Computed values

When tetragonal PuOF (plutonium oxyfluoride) (P4/nmm) is calculated with SevenNet-l3i5 (machine-learned potential), the volume is 15 Å³ per atom.

When tetragonal Y₅Sc₄In₄ (I4/m) is calculated with r2SCAN+D3(BJ), the density of states within about 0.4 eV of the Fermi level is 0.973 states/eV per atom.

When the trigonal Cs₂PbF₆ (112̄0) surface (P3̄m1) (9.6 Å thick film) is calculated with r2SCAN, the surface energy is 0.3 J/m².

When a neutral Au vacancy (site 3 of 4) in PdAu9Ag2 (P4/mmm) (24-atom cell) is calculated with WC, the density of states within about 0.4 eV of the Fermi level is 0.306 states/eV per atom.

When a Ta substitutional on Hf (13-fold site) in monoclinic Hf₃Pd₄Ge₂Si₂ (C2/m) (on 1 of 9 sublattice sites) is calculated with r2SCAN, the density of states within about 0.4 eV of the Fermi level is 0.338 states/eV per atom.

We ran HSE06 on a film, in (001) orientation, of Sr₂SbBr (around 10 Å thick, {100} surface in the parent cubic setting, substitutional Bi on the outermost Sb sites) and found that its calculated band gap is 1.5 eV.

When the tetragonal Sc₄CoCu₃ (110) surface (P4/mmm) (11.2 Å thick film) is calculated with HISS (remark: doubtful: it includes the strain energy of another functional's geometry), the surface energy is 1.5 J/m².

We ran r2SCAN on a N substitutional on O (2-fold site) in triclinic H₈CdCuO₄Cl₄ (P1̄) (on 1 of 8 sublattice sites) and found that its net spin moment of the cell is 1 μB and its largest spin moment on one atom is 0.661 μB.

When tetragonal SmSF (P4/nmm) is calculated with HISS (remark: doubtful), the calculated band gap is 1.8 eV. In the lab, it shows a band gap of 2.53 eV (optical absorption edge).

When a neutral Cu vacancy defect in monoclinic Sr₂Cu (C2/m) (Cu-rich limit, 36-atom supercell) is calculated with r2SCAN, the formation energy is 0.5 eV.

We ran LDA on the orthorhombic NaLiTe (010) surface (Pnma) (4.6 Å thick film) and found that its electron affinity is 2.5 eV.

When trigonal MgCd₃SeTe₃ (P3m1) is calculated with SevenNet-0 (machine-learned potential), the volume is 34 Å³ per atom.